Calculated properties

| Crystal | Space group | Case | Theory | Volume [Å³ per atom] | expt. |
|---|---|---|---|---|---|
| delta-SnAu | - | - | SOGGA | 22 | volume 22.35 Å³/atom (diffraction) |
| Ru2LaSi2N | I4/mmm | - | BEEF-vdW | 16 | - |
| Ga7NP3As3 | R3m | - | HISS | 20 | - |
| KNaCdSnS4 | I-4 | - | PET-MAD-S 1.6 (machine-learned potential) | 27 | - |
| HgCdMg2S2Se2 | Pmm2 | - | DFT-PBEsol | 25 | - |
| Sr2ZnO2Br2 | C2/m | - | DFT (r2SCAN) | 22 | - |
| GaMn3Hf2 | R-3m | +1% biaxial strain in the (0001) plane | DFT-PBEsol | 14 | - |
| Ga2InYN4 | I-4 | -3.6% biaxial strain in the (001) plane | PET-OMat-S (machine-learned potential) | 14 | - |
| Nb4B2SnS | P-6m2 | - | DFT (LDA) | 15 | - |
| Mo2AlSb3 | P-4m2 | - | optB88-vdW | 20 | - |
| V2LuLaO8 | I-4m2 | +0.5% biaxial strain in the (001) plane | hybrid DFT (HSE06) | 14 | - |
| BiCdSbTe | R3m | - | DFT-PBEsol | 38 | - |
| Zr4HfS3Se7 | P3m1 | - | HSE06+D3(BJ) | 23 | - |
| PdAg2F3Br | Amm2 | - | DFT-PBEsol | 17 | - |
| SnCa4As | P4/mmm | - | DFT (LDA) | 29 | - |
| rhombohedral germanium telluride | - | +0.5% biaxial strain in the (0001) plane | DFT (r2SCAN) | 28 | unstrained GeTe (Fm-3m): volume 27.27 Å³/atom (diffraction) |